CaFeSi2O6 (C2/c): theory against experiment

Static dielectric constant: calculated: r²SCAN+U and HSE06 9.07; HSEsol 9.25; PBE0 9.2; revPBE 11; HSE06+D3 9.11; B3LYP 9.16; r²SCAN+U, with HSE06's ε∞ 9.08; hybrid DFT (HSE06) 9.25; revPBE+D3 35.8; PBE+D3 24.1; DFT-PBEsol 11.2 | expt.: 8.99 (hedenbergite, diopside type); 9 (hedenbergite)
Néel temperature: calculated: r²SCAN+U 19 K | expt.: 34.5 K (by adiabatic calorimetry, on a synthetic sample); 38 K (hedenbergite, pyroxene)